Computed values

[r²SCAN] monoclinic calcium tungstate in P2/c: theoretical E_gap = 3.9 eV
[r²SCAN+SOC] La6In2Al in P-62m: mean atomic volume = 33 Å³/atom
[HSEsol] tetragonal LaRhNiAl2 (100) surface in P4/nmm, 6.4-Å-thick slab: work function = 3.7 eV
[PBEsol] FeRhS4 in P21/c: mean atomic volume = 14 Å³/atom
[PBEsol] tetragonal Pt2NiPdAu2Ga2 in P4mm: mean atomic volume = 15 Å³/atom
[PET-OMAD-S (machine-learned potential)] tetragonal ordered KI0.5Cl0.5 in P4/mmm: mixing energy relative to KCl and KI in the Fm-3m structure = 46.82 meV/atom
[PBEsol] rhombohedral Hf3ZrCr2Mn6 in R3m: mass per unit volume = 10.58 g/cm³, ⟨dNN⟩ = 2.545 Å, lattice parameter a = 4.973 Å, unit-cell edge length c = 23.31 Å, average distance from Zr to its 16 nearest neighbors = 2.909 Å, average distance from Hf to its 16 nearest neighbors = 2.905 Å
[N12-SX] monoclinic FePS in P2_1/c: theoretical largest energy gap near the Fermi level = 1.416 eV, theoretical energy gap between occupied and unoccupied states = 1.416 eV; vs experimental value: band gap = 0.25 eV (arsenopyrite type, ceramic, thermal gap, from data above 500 K, resistivity versus temperature)
[r²SCAN+D4] Rb4CuSi2O7 in P-1, neutral O vacancy (site 3 of 4), 28-atom cell: theoretical energy gap between occupied and unoccupied states = 0.639 eV
[HSE06] stannite Cu2CdSnS4 in I-42m: theoretical energy gap between occupied and unoccupied states = 1.104 eV
[MS1] cubic MgHfIr2 in Fm-3m (remark: doubtful: it includes the strain energy of another functional's geometry): enthalpy of formation = -0.8 eV atom⁻¹
[r²SCAN+D3(BJ)] NbV3O10 in Pm: hole effective mass (harmonic mean over directions) = 2.171 mₑ
[r²SCAN] Hf6Zn7 in R-3m, (10-11) surface, 13.3 Å film: work function = 3.7 eV
[r²SCAN] LaPd4Zn8 in C2/m, Cd substituting for Zn (14-fold site), 1 in 16: lattice parameter a = 10.35 Å, b lattice parameter = 8.861 Å, unit-cell edge length c = 5.435 Å, mean dopant-site bond length (CN = 14) = 2.990 Å, volume change per atom = 1.292 %
[r²SCAN] InGaNAs in Cm, (010) surface, 3.7 Å film: ⟨dNN⟩ = 2.046 Å, extent of the slab's atomic coordinates along the surface normal = 3.505 Å, shortest nearest-neighbor distance = 1.846 Å
[rev-vdW-DF2] Hf3TaSe8 in P-3m1, neutral Ta interstitial, 36-atom cell: near-Fermi-level density of states (DOS, window half-width ≈ 0.4 eV) = 0.382 states/eV per atom
[HSE06] In6GaAs7 in Cm, Te substituting for As (site 3 of 7), 1 in 21: theoretical energy gap between occupied and unoccupied states = 0.000 eV
[rev-vdW-DF2] monoclinic CuSbSTe in C2/m: lattice parameter a = 7.135 Å, b lattice parameter = 4.132 Å, unit-cell edge length c = 13.51 Å, mass per unit volume = 5.845 g/cm³, ⟨dNN⟩ = 2.639 Å, average distance from S to its 3 nearest neighbors = 2.686 Å
[r²SCAN] monoclinic ordered GeS0.5Te0.5 (110) surface in P2_1/m, 13.1-Å-thick slab: E_surf = 0.2 J m⁻²
[r²SCAN-L] tetragonal RuRh3 (100) surface in I4/mmm, 5.7-Å-thick slab: work function = 4.8 eV
[MACE-MPA-0 (machine-learned potential)] cubic Hf3Si in Pm-3n, Ta_{Hf} center, substitution level 1/24: substitution energy = 0.0 eV
[PBEsol] Y3ScAl4 in P4/mmm, (110) surface, 9.9 Å film: near-Fermi-level density of states (DOS, window half-width ≈ 0.2 eV) = 0.603 states/eV per atom
[PBEsol] 2H AlCu3 martensite: near-Fermi-level density of states (DOS, window half-width ≈ 0.4 eV) = 0.290 states/eV per atom
[MACE-MPA-0 (machine-learned potential)] orthorhombic SrCrMn2F8 (100) surface in Cmmm, 10.5-Å-thick slab (remark: not the ground state): E_surf = 0.3 J m⁻²
[PBEsol] orthorhombic SnSi5CGe5 in Pmm2, Si_{Sn}^× center, 48 atoms/cell: near-Fermi-level density of states (DOS, window half-width ≈ 0.4 eV) = 0.136 states/eV per atom
[LDA] B4P2AsSb in Cm, (010) surface, 8.4 Å film: theoretical Eg^dir = 0.500 eV
[r²SCAN] orthorhombic rubidium metaarsenite in Pbcm: lattice parameter a = 7.418 Å, b lattice parameter = 7.802 Å, unit-cell edge length c = 5.490 Å; vs experimental value: a = 7.297, b = 7.752, c = 5.411 Å (crystal structure determination, on the paper's own axes)
[r²SCAN+rVV10] monoclinic iron(II) niobate (001) surface in C2/m, 6.0-Å-thick slab: E_vac − E_CBM = 2.7 eV
[r²SCAN] monoclinic ScIrGa2 (001) surface in P2_1/m, 9.6-Å-thick slab: near-Fermi-level density of states (DOS, window half-width ≈ 0.2 eV) = 0.392 states/eV per atom
[PBEsol] tetragonal CoAu2Zn5 (100) surface in I4/mmm, 3.9-Å-thick slab: E_surf = 1.1 J m⁻²
[HSE06] tetragonal Au3InSb2 (110) surface in I4/mmm, 8.4-Å-thick slab (remark: doubtful: it includes the strain energy of another functional's geometry): E_surf = 0.3 J m⁻²
[rev-vdW-DF2] tetragonal BaCuSi (100) surface in P4/nmm, 4.2-Å-thick slab (remark: doubtful: it includes the strain energy of another functional's geometry): E_surf = 0.8 J m⁻²